DFT results

According to G₀W₀@r2SCAN, rhombohedral Sr6BiAl(BO3)6 in R-3, no. 148 has a calculated G₀W₀ quasiparticle band gap of 6.75 eV.
At the r2SCAN meta-GGA level, AgInTe2 chalcopyrite shows a calculated dE_g/d ln V of -2.27 eV, a band gap pressure coefficient of 54.5 meV per GPa and a calculated volume deformation potential of the minimum direct band gap of -2.27 eV.
As measured, CuNbO3 (C2/m) has a volume of 13.54 Å³/atom (diffraction). At the r2SCAN meta-GGA level, monoclinic CuNbO3 (copper niobium oxide) in C2/m, no. 12 shows a cell volume per atom of 14 Å³/atom.
According to RPBE, hexagonal Zr5Sb3N (10-10) in P6_3/mcm, no. 193 (remark: on (10−10), next to Zr) has a DFT-RPBE energy of side-by-side H2 dissociation products of -0.86 eV.
At the r2SCAN meta-GGA level, monoclinic TaMoO5 (tantalum molybdenum oxide) in C2/c, no. 15 shows a D_calc of 7.01 g cm⁻³, a formation energy ΔEcp relative to the most competing phases of 96 meV per atom and a cohesive energy per atom of 6.48 eV/atom.
According to r2SCAN meta-GGA, the (201) surface of SrRh3P2 in C2/m has a γ_surf of 1.4 J/m2.
According to r2SCAN meta-GGA, tetragonal Mg7ZnGa16Si8As32 (1 0 2) in I-42m, no. 121 has a γ_surf of 0.9 J/m2.
At the r2SCAN+rVV10 level, cubic Sc2NiSi (scandium nickel silicide) in Fm-3m, no. 225 shows a cell volume per atom of 16 Å³/atom.
At the HSE06 hybrid DFT level, triclinic Mg7ZnAl8O8N8 in P1, no. 1 shows a calculated band gap of 4.2 eV.
At the G0W0 with spin-orbit coupling level, tetragonal Cd5Ga2Se8 (cadmium gallium selenide) in I-4m2, no. 119 shows a calculated band gap of 1.9 eV.
At the r2SCAN+rVV10 level, rhombohedral GaAsTe2 in R-3m, no. 166 shows a compression modulus of 49 GPa.
At the r2SCAN meta-GGA level, hexagonal Zr2GeN (10-10) in P6_3/mmc, no. 194 shows a vacuum work function of 3.3 eV.
According to r2SCAN+rVV10, orthorhombic intermetallic Zr2Ga3 (3 1 1) in Fdd2, no. 43 has a γ_surf of 2.0 J/m2.
According to r2SCAN+rVV10, LiRhO2 in Fd-3m has a magnetic moment of 0.0 μ_B/atom.
According to r2SCAN meta-GGA, TiSi2O6 in C2 has a D_calc of 2.59 g cm⁻³, a formation energy ΔEcp relative to the most competing phases of 52 meV per atom and a cohesive energy per atom of 6.50 eV/atom.
At the r2SCAN+U level, rhombohedral MgNi4O8 (magnesium nickel oxide) in R-3m, no. 166 shows a compression modulus of 127 GPa.
At the r2SCAN meta-GGA level, the (0 0 1) facet of tetragonal Sr2GaO4 (strontium gallium oxide) in I4/mmm, no. 139 shows a γ_surf of 0.7 J/m2.
According to r2SCAN+rVV10, the (1 1 1) facet of cubic NbFeSb (niobium iron antimonide) in F-43m, no. 216 (spin-restricted) (remark: may be polar) has a γ_surf of 2.3 J/m2.
At the r2SCAN meta-GGA level, alpha-Cu2V2O7 shows a formation enthalpy of -1.9 eV/atom.
In experiments on Mg2NF (I41/amd), the volume is 11.00 Å³/atom (diffraction). At the r2SCAN meta-GGA level, L-Mg2NF shows a cell volume per atom of 11 Å³/atom.
According to r2SCAN meta-GGA, tetragonal ErUN2 (erbium uranium nitride) in P4/mmm, no. 123 (remark: 4f moments left out) has a max. atomic moment of 1.46 Bohr magnetons, a μ_0M_s of 0.00 T, a Fermi-level spin polarization magnitude of 0.00 % and an energy gain of the FM state over the most stable alternative spin configuration of -59 meV per magnetic atom.
At the r2SCAN meta-GGA level, tetragonal Y4ThN5 (yttrium thorium nitride) in I4/m, no. 87 shows a magnetic moment of 0.0 μ_B/atom.
At the DFT (PBEsol) level, orthorhombic Sc3P2S in Immm, no. 71 shows a formation enthalpy of -1.8 eV/atom.
At the HSE06+D3 level, tetragonal Li2SrSiTe4 in I-42m, no. 121 shows a calculated minimum direct band gap of 1.11 eV, a calculated band-gap energy (incl. SOC) of 1.09 eV, a D_calc of 4.80 g cm⁻³ and a formation energy ΔEcp relative to the most competing phases of 0 meV per atom.
At the r2SCAN meta-GGA level, monoclinic intermetallic Sc7Mg5 in Cm, no. 8 shows a compression modulus of 49 GPa.
According to r2SCAN+rVV10, the (1 1 0) facet of tetragonal LiCuIn2Te4 (lithium copper indium telluride) in I-4, no. 82 has a γ_surf of 0.4 J/m2.
Experimentally, WSe2 (P63/mmc) has a smallest direct gap of 1.69 eV (as the energy of the A exciton, extrapolated to 0 K, by reflectance contrast spectroscopy, on a flake 20 nm thick) and a band gap of 1.2 eV (n-type). According to r2SCAN+rVV10, 2H-WSe2 has a calculated minimum direct band gap of 1.61 eV and a calculated band-gap energy (incl. SOC) of 1.04 eV.
According to r2SCAN meta-GGA, tetragonal intermetallic Ni6CuAl in P4/mmm, no. 123 has a cell volume per atom of 11 Å³/atom.
According to r2SCAN meta-GGA, the (211) surface of Cr5Si3 in I4/mcm (no spin) has a γ_surf of 2.6 J/m2.
According to r2SCAN meta-GGA, rhombohedral intermetallic MgHf2Ni9 (10-11) in R-3m, no. 166 has a γ_surf of 2.3 J/m2.
At the r2SCAN meta-GGA level, the (112) surface of La3Pt4Zn7 in C2/m shows a γ_surf of 1.0 J/m2.
At the the study of a defect in HSE06 (with r2SCAN's lattice and size correction) level, a substitutional Sb impurity at the Zn site in rhombohedral Zn2TeSe in R3m, no. 160 shows a HSE06 donor ionization energy of 0.39 eV, an EA − E_VBM of the defect (HSE06) of 1.39 eV and a HSE06 trap depth of the deepest defect level, relative to the nearest band edge of 0.39 eV.